In2WOF5 (space group #107), at 6 GPa
functional: r2SCAN
lattice constant a: 5.688 Å
lattice constant c: 8.410 Å
density: 6.402 g/cm³
mean distance to the nearest neighbour: 2.093 Å
shortest distance from O to its first shell of neighbours: 1.736 Å
longest distance from O to its first shell of neighbours: 1.736 Å

MnTiSe4 (space group #10)
functional: rev-vdW-DF2
lattice constant a: 5.943 Å
lattice constant b: 3.483 Å
lattice constant c: 6.002 Å
density: 5.597 g/cm³
mean distance to the nearest neighbour: 2.487 Å
β of the conventional cell: 90.60 °

BiAsSe3 (space group R3m)
functional: HSE06+D3
lattice constant a: 3.932 Å
lattice constant c: 28.89 Å
density: 6.707 g/cm³
mean distance to the nearest neighbour: 2.743 Å

HfS3 (space group P21/m), +1.5% uniaxial strain along [100]
functional: HSE06+D3
lattice constant a: 5.155 Å
lattice constant b: 3.571 Å
lattice constant c: 9.103 Å
density: 5.483 g/cm³
mean distance to the nearest neighbour: 2.311 Å
shortest distance from S to its first shell of neighbours: 2.056 Å
observed: HfS3 (monoclinic ZrSe3-type, P21/m): a = 5.114, b = 3.608, c = 8.974 Å (powder XRD, on the paper's own axes); unstrained HfS3 (P21/m): density 5.7 g/cm³

SrAl2ZrO6 (space group P4/mmm)
functional: PBEsol
lattice constant a: 3.685 Å
lattice constant c: 7.396 Å
density: 5.437 g/cm³
mean distance to the nearest neighbour: 1.982 Å

C18H12N2S2 (space group #2), at 2 GPa
functional: r2SCAN+D3(BJ)
lattice constant a: 3.586 Å
lattice constant b: 7.352 Å
lattice constant c: 12.29 Å
density: 1.674 g/cm³
mean distance to the nearest neighbour: 1.180 Å
shortest distance from S to its first shell of neighbours: 1.661 Å

NbTlBa2O6 (space group #148), +0.8% uniaxial strain along [0001]
functional: HSE06
lattice constant a: 5.931 Å
lattice constant c: 14.61 Å
density: 7.476 g/cm³
mean distance to the nearest neighbour: 2.166 Å
shortest distance from Nb to its first shell of neighbours: 1.980 Å
longest distance from Nb to its first shell of neighbours: 1.980 Å

Nb4WSe10 (space group R3m)
functional: r2SCAN+rVV10
lattice constant a: 3.431 Å
lattice constant c: 96.35 Å
density: 6.821 g/cm³
mean distance to the nearest neighbour: 2.586 Å